Calculated properties

Task: estimate the DFT-HSE06 result for Zr2TiNi4Sb4 (zirconium titanium nickel antimonide) (space group #121).
Answer: calculated max. energy gap near EF 0.704 eV and calculated E_LUMO − E_HOMO 0.704 eV

Task: estimate the DFT-HSE06 result for S substituting for O (S(O)) (next to 2 Ga and 1 Ge) in α-Ga4GeO8 (with 12.5% sulfur).
Answer: calculated max. energy gap near EF 0.934 eV and calculated E_LUMO − E_HOMO 0.934 eV

Task: estimate the DFT (LDA) result for C substituting for O (C(O)) (site 2 of 4) in monocalcium aluminate (CaAl2O4) (space group #11) (1/32 substitution) (remark: doubtful).
Answer: calculated max. energy gap near EF 2.360 eV

Q: What does DFT-r2SCAN give for Br substituting for S (Br(S)) in chalcopyrite copper indium sulfide (1/16 substitution)?
A: The calculated max. energy gap near EF is 0.225 eV and the calculated E_LUMO − E_HOMO is 0.000 eV.
When undoped CuInS2 (chalcopyrite, I-42d) is measured, the band gap is 1.55 eV.

Task: estimate the HSE06+D3(BJ) result for MoOCl4 (space group I4).
Answer: calculated max. energy gap near EF 2.230 eV and calculated E_LUMO − E_HOMO 2.230 eV

Task: estimate the evGW@r2SCAN result for a neutral O self-interstitial (O(i)) in Rb4IrO4 (rubidium iridium oxide) (space group #87) (36 atoms per supercell) (remark: not the ground state).
Answer: calculated max. energy gap near EF 3.212 eV and calculated E_LUMO − E_HOMO 3.212 eV

Q: What does TASK give for Se substituting for Mg (Se(Mg)) in MgVO3 (magnesium vanadium oxide) (space group #63) (1/8 substitution)?
A: The calculated max. energy gap near EF is 0.677 eV and the calculated E_LUMO − E_HOMO is 0.064 eV.

Q: What does DFT-HSE06 give for Cu substituting for Ga (Cu(Ga)) in wurtzite gallium phosphide (space group #186) (1/18 substitution)?
A: The calculated max. energy gap near EF is 1.849 eV and the calculated E_LUMO − E_HOMO is 0.000 eV.
In the lab, GaP (P63mc) shows a band gap of 2.19 eV (nanostructure, film, 10 K, photoluminescence excitation).